First-principles data

Cr2Se3 (R-3c) / GGA-PBEsol / N(E) within ~0.2 eV of EF: 0.107 states/eV per atom / spin polarisation of the electronic states near the Fermi level: 77.82 % / maximum atom-resolved spin moment: 2.904 μB; vs experimental value: Cr2Se3 (R-3): ordered moment = 2.6 μB (for Cr, 6.5 K, quoted from the magnetic structure study of Adachi et al.)
CoPtSi4 (cobalt platinum silicide) (P4/mmm), at p = 9 GPa / HSE / N(E) within ~0.2 eV of EF: 0.198 states/eV per atom
Sc3Cu2Al (P4/mmm) / DFT-LDA / N(E) within ~0.2 eV of EF: 0.654 states/eV per atom
Hf5GaN4 (hafnium gallium nitride) (I4/m), at p = 6 GPa / GGA-PBEsol / N(E) within ~0.2 eV of EF: 0.304 states/eV per atom
Sc4As3S (Cmmm), (001) in-plane biaxial strain of +1% / HSE / N(E) within ~0.2 eV of EF: 0.209 states/eV per atom / energy relative to the unstrained structure: 2.441 meV per atom / mean in-plane stress (negative in compression): 1.946 GPa
intermetallic Nb2CrRu (Fm-3m) / r2SCAN-L / N(E) within ~0.2 eV of EF: 0.459 states/eV per atom
HfNiP (hafnium nickel phosphide) (P-6m2) / rev-vdW-DF2 / N(E) within ~0.2 eV of EF: 0.556 states/eV per atom / mean magnitude of the group velocity on the Fermi surface: 4.212 10⁵ m/s
intermetallic Mo2PtCu (Pmm2) / GGA-PBEsol / N(E) within ~0.2 eV of EF: 0.591 states/eV per atom / mean magnitude of the group velocity on the Fermi surface: 3.722 10⁵ m/s / isotropic shear modulus μ (Hill approximation): 85.34 GPa / VRH Young's modulus: 231.2 GPa / ν_VRH: 0.355 / speed of sound (longitudinal, polycrystalline): 5.367 km s⁻¹
intermetallic Hf2RuRh (Fm-3m) / DFT-LDA / N(E) within ~0.2 eV of EF: 0.724 states/eV per atom
HfTaNiSi3 (hafnium tantalum nickel silicide) (Amm2) / SCAN / N(E) within ~0.2 eV of EF: 0.469 states/eV per atom
Ru2Ni3Ag (P4/mmm), on the lattice of Fe2Ni3Ag / PBEsol+SOC / N(E) within ~0.2 eV of EF: 1.227 states/eV per atom
intermetallic BaZnGa (P63/mmc) / HSE / N(E) within ~0.2 eV of EF: 0.793 states/eV per atom